## KCoInF$_{6}$ [Imma]
DFT (r2SCAN) results
net moment: 0.3 μB per atom

## AgAuB4C4 [P2/m]
PET-MAD-S 1.6 (machine-learned potential) results
remark: without LO-TO splitting
top optical phonon: 1048 cm⁻¹

## CaBe$_{2}$CS [P3m1]
revPBE results
lowest optical phonon at the zone centre (negative if imaginary): 170.8 cm⁻¹

## hcp W
MACE-MPA-0 (machine-learned potential) results
volume: 17 Å³ per atom
expt.: W (Im-3m): volume = 15.85 Å³/atom (298 K, diffraction)

## CdCuSSe [Pmm2]
DFT (r2SCAN) results
density of states within about 0.2 eV of the Fermi level: 0.690 states/eV per atom
mean Fermi velocity: 3.295 10⁵ m/s

## zinc-blende Si$_{0.5}$Ge$_{0.5}$
B3LYP results
calculated smallest direct gap: 2.649 eV

## calcite (CaCO$_{3}$), sheared by +2.25% between the [1-100] and [0001] axes
WC results
energy relative to the unstrained cell: 0.646 meV/atom
shear stress: 0.744 GPa

## Ni$_{6}$CuAl [P4/mmm], sheared by +1.8% between the [001] and [110] axes
DFT-PBEsol results
net moment: 0.3 μB per atom

## PbMg$_{3}$S$_{4}$ [R3m], pressure: 4.5 GPa
DFT-PBEsol results
calculated band gap: 1.3 eV

## LiSbTi$_{2}$S$_{6}$ [R3], [0001] axis strained uniaxially by +1.5%
PBE0 results
calculated band gap: 1.8 eV

## BaCl$_{2}$ [P-3m1]
PBE+D3(BJ) results
shear modulus (Hill average): 5.94 GPa
Young's modulus (Hill average): 15.65 GPa
energy relative to the P-62m structure: 136.1 meV/atom
Poisson's ratio (Hill average): 0.316

## AuCu$_{2}$Sn [P-6m2]
SevenNet-l3i5 (machine-learned potential) results
remark: without LO-TO splitting
top optical phonon: 244 cm⁻¹

## PtNiGe [Pm]
DFT-PBEsol results
volume: 14 Å³ per atom

## W$_{3}$Mn [R-3m]
PET-OMat-S (machine-learned potential) results
elastic constant C44: 113.7 GPa
Poisson's ratio (Hill average): 0.302
longitudinal speed of sound in a polycrystal: 5.011 km/s
transverse speed of sound in a polycrystal: 2.667 km/s
elastic Debye temperature: 358.5 K

## Sn$_{5}$Ge$_{3}$Si$_{4}$ [P3m1]
GFN1-xTB (tight binding) results
remark: without LO-TO splitting
top optical phonon: 489 cm⁻¹

## BCT-ZnO
PET-OMAD-S (machine-learned potential) results
volume: 12 Å³ per atom
expt.: ZnO (P63mc): volume = 11.90 Å³/atom (293 K, diffraction)